Ag2GeO2 (#15) | MACE-MPA-0 (machine-learned potential) | K_0 51 GPa
rhombohedral BiFeO3 (#161), at 10 GPa | GGA-PBEsol | net magnetization 0.00 μB/atom; vs measured: BiFeO3 (perovskite): saturation moment per atom 0.01 μB (in a saturating field, 5 K, weak ferromagnetism of canted antiferromagnet, epitaxial film, SQUID magnetometry)
Si2SeCTe5 (#156), at 2 GPa | LDA | V/N 22.8 Å3/atom
TiMoN2 (#164) | GGA-PBE | DOS within ~0.2 eV of E_F 0.296 states/eV per atom | avg. Fermi velocity v_F 3.576 10⁵ m/s
ordered Ta0.25Nb0.75N (#25), +4.5% biaxial strain in the (001) plane | GGA-PBE | energy relative to the unstrained structure 89.92 meV atom⁻¹ | average in-plane stress (tensile positive) 27.10 GPa
TiO2 (#62), -1.5% biaxial strain in the (001) plane | GGA-PBE | unit-cell edge length a 5.888 angstrom | b-axis lattice constant 3.715 angstrom | c 9.226 angstrom | calculated density 2.629 g/cm3 | mean distance to the closest neighbouring atom 1.831 angstrom | shortest Ti–X distance (X in the first shell) 1.774 angstrom; vs measured: unstrained TiO2 (tetragonal): density 4.26 g/cm³ (colourless tetragonal form)
ordered Al0.5Ga0.5Sb0.625As0.375 (#156) | PET-OMat-S (machine-learned potential) | K_0 50 GPa
InAl3P2As2 (Pm) | GGA-PBE | hole effective mass (harmonic mean over directions) 0.217 mₑ
Sn2TiTaO6 (#25) | LDA | ΔE_f -2.59 eV/atom
PbFe2SnO6 (#123) | PET-OMat-S (machine-learned potential) (remark: without LO-TO splitting) | highest phonon wavenumber at q = 0 (without LO–TO splitting) 566 cm^-1
ZrSiC2 (#156), P3m1 order with 38% unlike pairs | GGA-PBE | hole effective mass (harmonic mean over directions) 1.950 mₑ | ΔE relative to the P63mc configuration -30.19 meV atom⁻¹
KAg2PS4 (#121) | LDA | hole effective mass (harmonic mean over directions) 0.557 mₑ
Bi2RuTiO6 (#123) | GGA-PBEsol | ΔE_f -1.51 eV/atom
Ba4PbSn5O15 (#123), +6.75% shear strain between [100] and [001] | r²SCAN (remark: doubtful) | hole effective mass (harmonic mean over directions) 1.061 mₑ
fcc Cu, at 10 GPa | LDA | V/N 10.6 Å3/atom; vs measured: Cu (Fm-3m) at ambient pressure: volume 11.60 Å³/atom (diffraction)
fcc Al, at 16 GPa | GGA-PBEsol | V/N 14.0 Å3/atom; vs measured: Al (Fm-3m) at ambient pressure: volume 16.41 Å³/atom (diffraction)
ordered MgZr0.5Ti0.5O3 (#123), at 5 GPa | CHGNet 0.3.0 (machine-learned potential) | lowest optical-branch frequency at the BZ center (negative for an imaginary mode) -324.1 cm^-1
8H-ZnS | LDA | hole effective mass (harmonic mean over directions) 0.397 mₑ; vs measured: ZnS (phase not stated): hole mass 0.58 m_e (300 K, zincblende and wurtzite not distinguished)
ordered AlP0.5Sb0.5 (#160), at 2 GPa | HSE06@PBE | calculated band gap 1.01 eV
KLiNb2O6 (R32), at 4 GPa | SevenNet-0 (machine-learned potential) | V/N 12.2 Å3/atom
ordered In0.5Ga0.25Al0.25N (#121) | SevenNet-0 (machine-learned potential) | V/N 13.5 Å3/atom
AuPtCd2Pb2 (F222) | SevenNet-l3i5 (machine-learned potential) | lowest optical-branch frequency at the BZ center (negative for an imaginary mode) 24.88 cm^-1
Zn2Hg2Se3Te (Pm) | GGA-PBEsol | Zn-site bond length averaged over the 4 nearest neighbours 2.530 angstrom
InBC (#194) | r²SCAN | V/N 12.3 Å3/atom
HfMn (#187) | GGA-PBE (remark: not the ground state) | net magnetization 1.45 μB/atom
GaP (#166), +1.5% biaxial strain in the (0001) plane | GGA-PBEsol | (0001) out-of-plane strain -0.469 %
PdCuNiSn (#25) | GGA-PBE | calculated band gap 0.00 eV
BiSbTe3, two-dimensional structure | GGA-PBE | calculated band gap 0.74 eV
PbZnSe2 (P3m1) | GLLB-SC | calculated band gap 1.35 eV
CdSnO2 (P4mm) | HSE06@PBE | calculated band gap 1.11 eV
NaYS2 (#166) | r²SCAN | V/N 22.6 Å3/atom; vs measured: volume 22.49 Å³/atom (302 K, diffraction)
KMgH3 (Pm-3m), -0.75% biaxial strain in the (001) plane | PBE+D3 (remark: without LO-TO splitting) | highest phonon wavenumber at q = 0 (without LO–TO splitting) 1210 cm^-1